First-principles data

Crystal, Space group, System, Functional, Remark, Volume [Å3/atom], experiment
YFe2GeSi, I4mm, -, HSE06 hybrid DFT, "doubtful: the run may have ended in a false, metastable or unconverged electronic or spin state", 16, -
BCl₃ (boron trichloride), No. 176, at p = 3 GPa, vdW-DF3-opt2, -, 20, BCl3 (P63/m) at ambient pressure: volume 26.21 Å³/atom (diffraction)
ZnRu₂Zr, No. 123, -, SevenNet-0 (machine-learned potential), -, 16, -
Al₂MgSe₄, No. 121, -, r²SCAN+D3(BJ), -, 25, -
Ba₃V₂O₈ (barium orthovanadate), No. 166, -, AM05, -, 16, volume 15.88 Å³/atom (diffraction)
Y₃ZnN, No. 47, -, r2SCAN meta-GGA, -, 22, -
Ti₃HfSi₂C₆, No. 156, -, DFT (PBEsol), -, 12, -
NiCoIr₂Ge₈, No. 139, -, vdW-DF3-opt2, -, 16, -
3R beta-CuCNS, No. 160, -1% [112̄0] uniaxial strain, optPBE-vdW, -, 18, unstrained CuCNS (Pbca): volume 16.53 Å³/atom (diffraction)
SrAs2SeS3, P1, -, PET-OMAD-S (machine-learned potential), -, 26, -
Y₂H₂SeS₃, No. 6, +0.75% [010] uniaxial strain, vdW-DF3-opt1, -, 21, -
Ag₂ScSi₂, No. 139, -, DFT (PBEsol), -, 17, -
KCu2As2, I4/mmm, -, SG4, -, 18, -
YAuSi, P-62m, -, HSE06 hybrid DFT, -, 20, YAuSi (P63mc): volume 20.03 Å³/atom (diffraction)
CuAu-ordered silver indium sulfide, -, -, HSE06 hybrid DFT, -, 25, AgInS2 (R-3m): volume 19.76 Å³/atom (diffraction)
CoCN₂ (cobalt carbodiimide), No. 194, -, PET-OMat-S (machine-learned potential), -, 9, -
Bi₄Sn₂CdMg, No. 82, -, SevenNet-l3i5 (machine-learned potential), -, 40, -
Al₃BN₂P₂, No. 115, at p = 8 GPa, r2SCAN meta-GGA, -, 12, -
BiRuNb, No. 216, -, r2SCAN meta-GGA, -, 21, -
Al₂La₆O, No. 225, -, DFT (PBEsol), -, 27, -
MgZnO2, P4/mmm, -3% uniaxial strain along [110], optB88-vdW, -, 10, -
Cd5SeTe4, Imm2, -, PBEsol+D3(BJ), -, 32, -
Al₇Rh, No. 123, -, PET-OMat-S (machine-learned potential), -, 16, -
Mg3ZnO4, C2/m, at 1.5 GPa, r2SCAN meta-GGA, -, 9, -
AgAlTe₂ (silver aluminum telluride), No. 156, -, r2SCAN meta-GGA, -, 27, AgAlTe2 (I-42d): volume 29.31 Å³/atom (diffraction)
SnOsBe, No. 107, -, MACE-MPA-0 (machine-learned potential), -, 14, -
Be₄Pb₂S₃Se₃, No. 156, -, r2SCAN meta-GGA, -, 21, -
Ga3AlAs2Sb2, Cmm2, -, r2SCAN meta-GGA, -, 26, -
Nb4Se3S, P-6m2, at 5 GPa, PET-OMat-S (machine-learned potential), -, 17, -
Al₃Pt₂Pd, No. 123, -, r²SCAN+rVV10, -, 14, -
Ti3Zn2In, Cmmm, -, SOGGA, -, 16, -
Zn₃CdSSe₃, No. 156, -, HSE06 hybrid DFT, -, 24, -